HSE06+D3(BJ) predicts that neutral V_Se (site 2 of 2) in Se2S (space group P2_1) (48-site supercell) has a calculated largest spacing between adjacent energy levels near the Fermi level of 1.368 eV and a calculated E_gap (HOMO-LUMO) of 1.368 eV. evGW0@r2SCAN predicts that Mo2S3Se (space group Pmc21) has a calculated largest spacing between adjacent energy levels near the Fermi level of 1.366 eV and a calculated E_gap (HOMO-LUMO) of 1.366 eV. Measurements on Mo2S3Se (alloy, P63/mmc) find an optical gap of 1.79 eV (1 layer, photoluminescence).